| crystal | space group | system | method | result | experiment |
|---|---|---|---|---|---|
| InGa3N4 | P-4m2 | +1.5% uniaxial strain along [100] | SCAN0 | computed Eg (direct) 2.860 eV | InGa3N4 (alloy, P63mc): band gap 2.55 eV (film, 105 nm, 295 K, optical transmission) |
| rhombohedral BaCaS2O8 | R-3 | - | HSE06 | computed Eg (direct) 8.067 eV; mh* (harmonic average over directions) 2.398 m₀ | - |